Simulation summary

formula  space group  case  experiment  theory  remark  result
PtSnZr₂Se₈  -  sheet, uniaxial strain εxx = -0.8%, x ∥ shortest lattice vector  -  LDA  -  E_vac − E_VBM 5.6 eV
Sc₃BTl  Pm3̄m, cubic  -  -  GGA-PBE  doubtful: differences from other cells or methods may come from unequal k-meshes, smearings or other settings  Voigt–Reuss–Hill shear modulus 54.21 GPa; isotropic Young's modulus in the Voigt–Reuss–Hill (VRH) scheme 131.6 GPa; elastic stiffness c11 159.1 GPa; elastic stiffness c12 35.34 GPa; elastic stiffness c44 49.62 GPa; Poisson's ratio νH in the Hill approximation 0.214
Ag6InSn  P4/mmm  +1% biaxial strain in the (100) plane  -  PET-OMat-S (machine-learned potential)  -  mean atomic volume 19 Å3/atom
In₂Sn₂Ni₃  C2/m, monoclinic  -  -  optB88-vdW  -  E_form -0.1 eV per atom
cubic boron monoarsenide  F4̄3m, cubic  under 4 GPa  BAs (F-43m) at ambient pressure: volume = 13.63 Å³/atom (diffraction)  GGA-PBEsol  -  mean atomic volume 13 Å3/atom
MnFe2Pt2Pd7  Pmm2  -  -  r²SCAN  -  net magnetic moment μ 1.2 μB/atom
VSe2  -  sheet  -  HSE  -  calculated bandgap 0.0 eV
Heusler Co₂MnSi  -  under 7.5 GPa  Co2MnSi (L2_1 Heusler, Fm-3m) at ambient pressure: saturation moment per atom = 1.25 μB  WC  -  net magnetic moment μ 1.2 μB/atom